{"compound": "HfTa2C3", "space_group": "I4/mmm, no. 139", "system": "(001) slab, 20.2 Å film", "method": "vdW-DF-cx", "electronic density of states near the Fermi level (within about 0.2 eV) [states/eV per atom]": 0.336}
{"compound": "InGa2As3", "space_group": "Imm2, no. 44", "system": "(010) slab, 6.2 Å film", "method": "SevenNet-l3i5 (machine-learned potential)", "surface energy γ [J m-2]": 0.54}
{"compound": "magnesium metagermanate", "space_group": "C2/m, no. 12", "system": "(100) slab, 12.4 Å film", "method": "DFT-PBEsol", "ionisation energy [eV]": 7.92}
{"compound": "C54 titanium disilicide", "system": "gallium dopant on a silicon site, 4.17% Ga", "method": "DFT-PBEsol", "electronic density of states near the Fermi level (within about 0.4 eV) [states/eV per atom]": 0.383}
{"compound": "Cd4HgTe2Se3", "space_group": "Cm", "method": "DFT-r2SCAN", "volumetric mass density [g/cc]": 6.029, "nearest-neighbor distance averaged over all atoms [Å]": 2.698, "lattice constant a [Å]": 23.20, "lattice constant b [Å]": 4.475, "length of lattice vector c [Å]": 6.295, "cell angle beta (conventional cell) [deg]": 105.7}
{"compound": "TiTaSi4", "space_group": "F222, no. 22", "system": "neutral titanium antisite on the tantalum site, 36-atom cell", "method": "DFT-PBEsol", "electronic density of states near the Fermi level (within about 0.4 eV) [states/eV per atom]": 0.274}
{"compound": "SnOS", "space_group": "P2_13, no. 198", "system": "(001) slab, 11.5 Å film", "method": "DFT-PBE", "ionisation energy [eV]": 6.23}
{"compound": "Sc2GaN3", "space_group": "Immm, no. 71", "method": "DFT-PBEsol", "lattice constant a [Å]": 3.111, "lattice constant b [Å]": 4.467, "length of lattice vector c [Å]": 9.222}
{"compound": "CoNiAl2", "system": "(110) thin film, about 8 Å thick, with Si for the outermost Al", "method": "DFT-PBEsol", "spin polarization near the Fermi level [%]": -16.50}
{"compound": "PNbS4", "space_group": "I-4, no. 82", "system": "(100) slab, 11.3 Å film", "method": "revPBE", "remark": "doubtful: the cells may differ in a second way, such as a distortion that only some of them made, so their differences needn't come from the stated change", "conduction band minimum below the vacuum level [eV]": 5.31}
{"compound": "Pb2SSe", "space_group": "R-3m, no. 166", "system": "tellurium dopant on a selenium site, 1 in 7", "method": "DFT-PBEsol", "ΔE_sub [eV]": 0.51}
{"compound": "wurtzite beryllium oxide", "space_group": "P6_3mc, no. 186", "system": "(11-20) slab, 10.8 Å film", "method": "PBE0@PBE", "theoretical smallest direct gap [eV]": 8.366, "experiment": "bulk BeO (wurtzite, P63mc): band gap 10.6 eV"}
{"compound": "ZrTaB2", "space_group": "R-3m, no. 166", "method": "DFT-PBE", "C13 [GPa]": 144.2, "C33 [GPa]": 323.3, "C44 [GPa]": 160.6, "Hill-averaged Poisson ratio": 0.250, "polycrystalline longitudinal sound velocity [km/s]": 6.314, "S-wave velocity of the polycrystalline material [km/s]": 3.646}
{"compound": "LiMoC2", "space_group": "R-3m, no. 166", "system": "bismuth dopant on a molybdenum site, 1 in 7", "method": "SevenNet-0 (machine-learned potential)", "ΔE_sub [eV]": 4.08}
{"compound": "Ge3Si3N8", "space_group": "Imm2", "system": "neutral Si vacancy (6-fold site), 28-atom cell, from the pure elements", "method": "PET-MAD-S 1.6 (machine-learned potential)", "remark": "doubtful: the cell, or its vacuum, may be too small for this result", "defect formation energy [eV]": 8.82}
{"compound": "rhombohedral BaTiO3", "space_group": "R3m", "system": "neutral Ti vacancy, under -1.6% of biaxial strain in the (0001) plane, 35-atom cell, from the pure elements", "method": "DFT-PBE", "defect formation energy [eV]": 13.63}
{"compound": "HfTi2N3", "space_group": "Immm, no. 71", "system": "phosphorus dopant on a nitrogen site (site 2 of 2), 16.7% P", "method": "DFT-PBEsol", "electronic density of states near the Fermi level (within about 0.4 eV) [states/eV per atom]": 0.423}
{"compound": "K4AgAuSbAs", "space_group": "Cm, no. 8", "method": "DFT-PBEsol", "electron effective mass m* [m_e]": 0.32}
{"compound": "Pd5Ni", "space_group": "P-3m1, no. 164", "system": "(10-10) slab, 9.6 Å film", "method": "DFT (LDA)", "electronic density of states near the Fermi level (within about 0.2 eV) [states/eV per atom]": 2.026, "spin polarization near the Fermi level [%]": -35.45, "maximum atom-resolved spin moment [μ_B]": 0.880}
{"compound": "WCo3", "space_group": "Pmmm, no. 47", "method": "DFT-PBE", "electronic density of states near the Fermi level (within about 0.4 eV) [states/eV per atom]": 1.059, "spin polarization near the Fermi level [%]": -26.24, "maximum atom-resolved spin moment [μ_B]": 1.441}
{"compound": "NbPSe", "space_group": "Immm, no. 71", "system": "(100) slab, 5.1 Å film", "method": "DFT-PBE", "remark": "doubtful: it includes the strain energy of another functional's geometry", "surface energy γ [J m-2]": 1.17}
{"compound": "alpha-iron", "system": "(111) slab, 12.2 Å film", "method": "DFT-PBE", "surface energy γ [J m-2]": 2.76, "experiment": "Fe (bcc, Im-3m): mean surface energy 2.1 J/m²"}
{"compound": "CuPt-ordered InGaSb2", "space_group": "R3m, no. 160", "system": "(11-20) slab, 6.8 Å film", "method": "DFT-PBE", "ionisation energy [eV]": 4.61}
{"compound": "β-yttrium disilicate", "space_group": "C2/m, no. 12", "system": "(110) slab, 10.8 Å film", "method": "PBE0@PBE", "conduction band minimum below the vacuum level [eV]": 1.40}